Calculated properties

DFT-r2SCAN predicts that Si substituting for As in In2PAs [P-4m2] (1 in 8) (remark: doubtful) has a substitution energy of 1.84 eV.
DFT (LDA) gives a (001) slab of NbH [No. 139] (7.9 Å thick layer) a density of states within about 0.2 eV of the Fermi level of 0.806 states/eV per atom.
rev-vdW-DF2 gives a free-standing 2D crystal of rhombohedral GeSe (3-layer slab) (remark: doubtful) an ionization energy of 5.35 eV. As measured, GeSe (orthorhombic (GeS-type, Pnma)) has an ionisation energy of 5.47 eV (photoemission).
DFT-PBE predicts that Ba₂ZrTiO₆ [No. 225] has a volume of 14.2 Å³ per atom.
HSE06@PBE gives the (0001) surface of Al2O3 [P3121] (5.5 Å film) a calculated smallest direct gap of 5.339 eV. Experiment gives bulk Al2O3 (α (corundum), R-3c) a band gap of 9.0 eV (approximate value).
PBE+D3(BJ) gives a neutral Ga-on-In antisite in In2GaAlO6 [P-6m2] (30-atom cell, from the pure elements) (remark: doubtful: it includes the strain energy of another functional's geometry) a formation energy of -0.72 eV.
RPBE gives a sheet of VOCl [Pmmn] (2 layers) a magnetic moment of 0.67 μB per atom.
RPBE gives a (110) slab of antifluorite Li₂S [No. 225] (6.0 Å thick layer) an ionization energy of 4.99 eV.
DFT-PBE predicts that a (110) slab of zincblende HfC (5.4 Å thick layer) has a surface energy of 1.99 J/m². In experiments on HfC (phase not stated), the mean surface energy is 1.825 J/m² (1773 K, multiphase equilibrium).
DFT (LDA) gives a neutral Sb-on-In antisite (Sb_In) (site 4 of 4) in In₄Al₂As₃Sb₃ [No. 1] (24-atom supercell, elemental reference states) (remark: doubtful: it includes the strain energy of another functional's geometry) a formation energy of 1.33 eV.
TPSS predicts that a neutral N vacancy (V_N) (next to 2 Ge and 1 Sn) in Sn₃Ge₃N₈ [No. 174] (simulation box of 28 atoms) has a calculated gap between filled and empty levels of 0.000 eV.
DFT-PBE gives Li₂GaAlO₄ [No. 12] (remark: doubtful) a hole mass (harmonic mean over directions) of 1.181 m_e.
PBE+D3 predicts that CuAu₃ [No. 221] (remark: doubtful: it includes the strain energy of another functional's geometry) has a formation energy of -0.11 eV per atom. Experiment gives CuAu3 (phase not stated) a formation enthalpy of -16.1 kJ/mol (298 K).
SevenNet-0 (machine-learned potential) predicts that a neutral In interstitial in 2H-CuInO2 [P63/mmc] (32-atom cell, from the pure elements) has a formation energy of 1.12 eV.
DFT-PBE predicts that a (112̄0) slab of MoRu [No. 187] (6.9 Å thick layer) has a work function of 4.13 eV.
PET-MAD-S 1.6 (machine-learned potential) gives a (0001) slab of Li₃Bi [No. 194] (4.3 Å thick layer) a surface energy of 0.40 J/m².
DFT-PBE predicts that TiSiC₂ [No. 186] has an electron effective mass of 0.71 electron masses.
PET-OMat-S (machine-learned potential) gives YSc₃In₃N₇ [No. 160] a bulk modulus of 173 GPa.
SevenNet-l3i5 (machine-learned potential) gives CdZnO2 [Pmn21] a volume of 14.5 Å³ per atom.
AM05 gives a (101̄0) slab of PtTe₂ [No. 164] (3.5 Å thick layer) a surface energy of 0.40 J/m².
PBE+D3(BJ) gives a neutral Te-on-Se antisite (Te_Se) (next to 3 Mo) in WMoSe₂Te₂ [No. 156] (24-atom supercell, elemental reference states) a formation energy of 0.61 eV.
PET-MAD-S 1.6 (machine-learned potential) predicts that Pb₃GeTeSe₃ [No. 8] has a highest zone-centre vibration of the computed cell of 178.1 cm⁻¹ and an energy of mixing from Ge4TeSe3 and Pb4TeSe3 in the R3m structure of -1.028 meV/atom.
DFT-PBEsol predicts that a substitutional C impurity at the N site (C_N) (site 2 of 3) in YAl₇N₈ [No. 65] (12.5% C-doped) (remark: doubtful) has a net spin moment of the cell of 0.308 μB and a largest spin moment on one atom of 0.079 μB.
DFT-PBEsol predicts that Al₃GaN₂P₂ [No. 156] (remark: doubtful: the cell and its end members may not have kept one structure) has an energy of mixing from Al2NP and Ga2NP in the P3m1 structure of 33.01 meV/atom.
MACE-MPA-0 (machine-learned potential) predicts that a substitutional C impurity at the N site (C_N) (site 4 of 4) in Pb₃Hf₃N₈ [No. 44] (sublattice concentration 1/16) has a substitution energy of 2.92 eV.
DFT-PBEsol gives a neutral Zn-on-Mg antisite (Zn_Mg) (site 2 of 3) in Mg₆CdZnO₈ [No. 123] (32-atom supercell, elemental reference states) (remark: doubtful: it includes the strain energy of another functional's geometry) a formation energy of 2.73 eV.
DFT (LDA) gives a (001) slab of Ru₃Co [No. 12] (9.1 Å thick layer) (remark: doubtful) a work function of 4.91 eV.
DFT-PBEsol gives the (110) surface of FeCoO2 [P4/mmm] (8.5 Å film) (remark: not the ground state) a surface energy of 0.60 J/m².
revPBE predicts that spinel Zr₃N₄ has a calculated widest gap near the Fermi level of 0.640 eV and a calculated gap between filled and empty levels of 0.640 eV. In experiments on Zr3N4 (cubic Th3P4 type, I-43d), the band gap is 1.6 eV (direct; spectroscopy combined with theory, soft X-ray spectroscopy).
DFT-PBE predicts that a (112̄0) slab of B₂AsSb [No. 160] (7.2 Å thick layer) has an electron affinity of 4.61 eV.
SevenNet-0 (machine-learned potential) predicts that S substituting for N (site 4 of 4) in alpha-Si3N4 [P31c] (1 in 16) has a substitution energy of 2.46 eV.
HSE03 predicts that a free-standing 2D crystal of W₂MoS₆ has an ionization energy of 6.11 eV.